PBEsol predicts that a (001)-oriented surface of HfMoSi (Pnma) (4.1 Å thin film) has a density of states within about 0.2 eV of the Fermi energy of 0.898 states/eV per atom.

r2SCAN gives a (001)-oriented surface of B31 manganese phosphide (5.8 Å thin film) a density of states within about 0.2 eV of the Fermi energy of 0.553 states/eV per atom, a spin polarization ratio near the Fermi energy of 23.14 % and a largest single-site spin moment (m_max) of 3.224 μ_B.

HSE06 gives Bi_Cd (site 2 of 2) in ordered Mg0.25Cd0.5Zn0.25Se (P1) (1 of 8 replaced) (remark: doubtful) a M_tot per cell of 1 μ_B.

HSE06 gives a sheet of CrSBr (Pmmn) (2 layers) a calculated band gap of 1.8 eV. In the lab, CrSBr (Pmmn) shows an optical gap of 1.33 eV (film, 3 layers, 4 K, micro-photoluminescence).